Computed values

Na2Y2B2TeO10 in P21/c, no. 14 by r2SCAN meta-GGA -> average Na Bader charge 0.89 e, average Y Bader charge 2.30 e, average B Bader charge 2.41 e, average Te Bader charge 3.43 e, average O Bader charge -1.46 e
NaEuW2O8 in I-4 by r2SCAN meta-GGA -> local magnetic moment on Eu 5.98 μB
Ta5W4Ru in P4/mmm, no. 123 by r2SCAN meta-GGA -> ratio of absorption cross-section to particle volume for a small sphere suspended in water at wavelengths of 400 to 700 nm 13 μm²/μm³, ratio of absorption cross-section to particle volume for a small sphere suspended in water at wavelengths of 700 to 1350 nm 4.2 μm²/μm³
YVO3 in P63cm, no. 185 by r²SCAN+U -> energy above the convex hull 112 meV per atom, density ρ 4.95 g/cm³
BiSb (bismuth antimonide) in R3m, no. 160, Mössbauer hyperfine parameters of 121Sb by r²SCAN+rVV10 -> δ(Sb) relative to InSb -2.01 mm/s, quadrupolar coupling constant at the Sb nucleus 2.47 mm/s, electric field gradient (EFG) Vzz at antimony nuclei -5.62 ×10²¹ V/m², η of the EFG at Sb 0.00
MnH2Se2 in C2/m, no. 12 by r²SCAN+rVV10 -> Mn-3d N(EF) per eV per Mn atom 0.11, H-1s N(EF) per eV per H atom 0.001, Se-4p N(EF) per eV per Se atom 0.16
La3NiSn2 in Pnma by r2SCAN meta-GGA -> DOS at the Fermi level (SOC included) 0.37 per eV per atom
C6H5BKN3 in P-1, no. 2 by r²SCAN+rVV10 -> V/N 13.2 Å^3/atom [experiment: volume = 13.75 Å³/atom (100 K, diffraction)]
NbFe2B in Cmcm by r2SCAN meta-GGA -> Nb-4d N(EF) per eV per Nb atom 0.63, Fe-3d N(EF) per eV per Fe atom 0.79, B-2p N(EF) per eV per B atom 0.14
NiAu3Zn in Cmcm, no. 63 by r2SCAN meta-GGA -> ratio of absorption cross-section to particle volume for a small sphere suspended in water at wavelengths of 400 to 700 nm 19 μm²/μm³, ratio of absorption cross-section to particle volume for a small sphere suspended in water at wavelengths of 700 to 1350 nm 5.1 μm²/μm³
NaZn2GaSe4 in I-42m, no. 121 by r²SCAN + spin-orbit coupling -> valence-band ΔSO 0.37 eV, magnitude of the valence-band spin splitting 0.00 meV, coefficient α of the SOC-induced valence-band spin splitting 0.15 eV Å, spin-orbit-induced spin splitting in the conduction band 0.00 meV
HfZr3As4 in P3m1 by r2SCAN meta-GGA -> per-atom electron population of the occupied Hf(5d) states 3.1, per-atom electron population of the occupied Zr(4d) states 3.1, normalized first moment of the occupied Zr 4d projected density of states about EF -3.08 eV, per-atom electron population of the occupied As(4s) states 1.5, normalized first moment of the occupied As 4s projected density of states about EF -11.84 eV, per-atom electron population of the occupied As(4p) states 3.8
Sc6IrZn5 in Cmmm by r2SCAN meta-GGA -> elastic stiffness constant C11 175 GPa, elastic stiffness constant C12 29.3 GPa, elastic stiffness constant C13 73.8 GPa, elastic stiffness constant C22 182 GPa, elastic stiffness constant C23 71.2 GPa, elastic stiffness constant C33 132 GPa
Tl2U3WO12 in P-1 by r²SCAN+U -> per-atom electron population of the occupied U(5f) states 2.5, DOS-weighted average of E − E_VBM over occupied U 5f states -1.95 eV, per-atom electron population of the occupied W(5d) states 2.9, DOS-weighted average of E − E_VBM over occupied W 5d states -5.00 eV, per-atom electron population of the occupied O(2p) states 4.6, DOS-weighted average of E − E_VBM over occupied O 2p states -2.94 eV
Ce3Mg2Pt3Ga in Amm2, no. 38 by r2SCAN meta-GGA -> average Bader volume of Ce 21.3 Å3, average Bader volume of Mg 7.5 Å3, average Bader volume of Pt 33.6 Å3, average Bader volume of Ga 18.6 Å3
MgWFe4 in F-43m, no. 216 by r2SCAN meta-GGA -> electric field gradient (EFG) Vzz at magnesium nuclei 0.00 ×10²¹ V/m², electric field gradient (EFG) Vzz at tungsten nuclei 0.00 ×10²¹ V/m², electric field gradient (EFG) Vzz at iron nuclei -8.25 ×10²¹ V/m², η of the EFG at Fe 0.00
C36H42O2 in P-1, no. 2 by r²SCAN+rVV10 -> per-atom electron population of the occupied C(2p) states 2.8, DOS-weighted average of E − E_VBM over occupied C 2p states -5.46 eV, per-atom electron population of the occupied H(1s) states 0.7, DOS-weighted average of E − E_VBM over occupied H 1s states -5.69 eV, per-atom electron population of the occupied O(2p) states 4.0, DOS-weighted average of E − E_VBM over occupied O 2p states -6.11 eV
Sr2NiPt3Sn4 in P-4m2, no. 115 by r2SCAN meta-GGA -> resistivity–mean free path product along the worst axis 43.7 ×10⁻¹⁶ Ω m²
Co2SbAs in Pmmn by r2SCAN meta-GGA -> magnetic moment per atom 0.00 Bohr magnetons per atom
Mn3Fe(PO4)6 in R3, no. 146 by r²SCAN+U -> heat of formation -2.02 eV atom⁻¹
KMgCo2Cl8 in P-1 by r²SCAN+U+rVV10 -> heat of formation -1.36 eV atom⁻¹
NaAcOBr2 in P4/nmm, no. 129 by HSE06 hybrid DFT -> calculated min. direct gap 5.52 eV, calculated band gap including spin-orbit coupling 5.34 eV, calculated spin-orbit-corrected direct band-gap energy 5.34 eV
SrGe(AsO4)2 in C2/m, no. 12 by r²SCAN shifted to the HSE06 gap -> long-wavelength refractive index 1.75, high-frequency dielectric constant 3.05, refractive index at a wavelength of 589 nm 1.77, birefringence Δn at long wavelengths 0.054, optical anisotropy Δn (589 nm) 0.056, constringence 52
VAsO4 in P21/c, no. 14 by r2SCAN meta-GGA -> shear modulus G 38.3 GPa, modulus of elasticity in tension 101 GPa, ν 0.32, density ρ 4.53 g/cm³, inverse volume compressibility 83.2 GPa, Ranganathan–Ostoja-Starzewski anisotropy index 3.3